Computed values

Within r2SCAN, TiNbZn2 in P4/mmm ([100] axis strained by +2%, remaining dimensions unchanged) (remark: without LO-TO splitting) is found to have a top zone-centre optical mode of 285 cm-1.

ScCo4Zn in F-43m (ε_[111] = +3%, uniaxial) was studied in r2SCAN (remark: without LO-TO splitting), where its top zone-centre optical mode equals 352 cm-1.

zircon-type gadolinium arsenate was studied in HSE06 (remark: without LO-TO splitting), where its top zone-centre optical mode equals 894 cm-1. Experimentally, it has a highest zone-centre phonon of 887 cm⁻¹ (polarised Raman).

Within HSE06, ScNi4Cu in F-43m (at 6 GPa) (remark: without LO-TO splitting) is found to have a top zone-centre optical mode of 415 cm-1.

Nb2Pd in Fmmm was studied in HSE06 (remark: doubtful: differences from other cells or methods may come from unequal k-meshes, smearings or other settings; without LO-TO splitting), where its top zone-centre optical mode equals 231 cm-1.

Cu8Al in I4/mmm was studied in PBEsol (remark: without LO-TO splitting), where its top zone-centre optical mode equals 303 cm-1.

Within r2SCAN+D3(BJ)-ATM, 10H-zinc sulfide (-2.4% biaxial strain parallel to (0001)) (remark: without LO-TO splitting) is found to have a top zone-centre optical mode of 359 cm-1. As measured, unstrained ZnS (F-43m) has a highest zone-centre phonon of 277.5 cm⁻¹ (16 K, Raman scattering).

Within PBEsol, CoNiSn4 in P4/mmm (remark: without LO-TO splitting) is found to have a top zone-centre optical mode of 201 cm-1.